Calculated properties

Calculations on YTaN2O (P4mm) with BEEF-vdW yield a second-order elastic constant C11 of 213.1 GPa, a second-order elastic constant C12 of 97.02 GPa, a second-order elastic constant C13 of 66.96 GPa, a second-order elastic constant C33 of 59.67 GPa and a second-order elastic constant C44 of -39.93 GPa.
Calculations on Al2Cu3La (No. 191) with DFT-r2SCAN yield a ρ of 6.313 g/cm³, an average nearest-neighbor distance of 2.628 Å, a lattice parameter a of 5.412 Å, a unit-cell edge length c of 3.977 Å and an average Cu-site bond length (8 nearest neighbors) of 2.617 Å.
Calculations on ordered In0.5Ga0.5Bi (No. 122) (+1.2% biaxial strain in the (001) plane) with PET-OMAD-S (machine-learned potential) yield a cell volume per atom of 35.0 Å³ per atom.
Calculations on C2H6N10O2 (P-1) (at 1.5 GPa) with HSE06+D3 yield a lattice parameter a of 4.680 Å, a unit cell dimension b of 5.815 Å, a ρ of 2.010 g/cm³, an average nearest-neighbor distance of 1.206 Å, a distance from carbon to the closest atom in its first coordination shell of 1.328 Å and a longest C bond length in the first coordination shell of 1.428 Å. In experiments on C2H6N10O2 (P-1), a = 4.751, b = 5.91, c = 6.702 Å (single crystal, 298 K, single-crystal X-ray diffraction, on the paper's own axes).
Calculations on Ne (No. 229) (at 1.5 GPa) with r2SCAN+rVV10 yield a calculated VBM–CBM gap of 13.68 eV. Experiment gives Ne (solid, Fm-3m) at ambient pressure a band gap of 21.4 eV (between occupied and unoccupied single-particle bands).
Calculations on W8Nb (No. 139) (-3% biaxial strain in the (001) plane) with DFT-r2SCAN yield an out-of-plane strain normal to (001) of 2.465 %.
With PET-OMat-S (machine-learned potential), we obtain for Pt5Ge (No. 65) a bulk modulus of 210 GPa.
Calculations on CuAg2F4 (No. 64) with DFT-HSE06 yield a magnetization M of 0.14 μB per atom.
With DFT-PBEsol, we obtain for MnRbP (No. 129) a magnetization M of 0.54 μB per atom.
With TASK, we obtain for Ge4Sn2STe5 (No. 156) an orientationally averaged effective hole mass (harmonic average) of 0.083 m₀.
Calculations on Ni4Co3Fe (No. 71) (+0.8% biaxial strain in the (100) plane) with DFT-PBEsol yield a cell volume per atom of 10.5 Å³ per atom.
With DFT-PBEsol, we obtain for Cr3C2 (Cmcm) (+1.2% uniaxial strain along [010]) a DOS within ~0.2 eV of E_F of 0.705 states/eV per atom, an energy relative to the unstrained structure of 1.511 meV atom⁻¹ and a uniaxial tensile stress (negative in compression) of 4.872 GPa.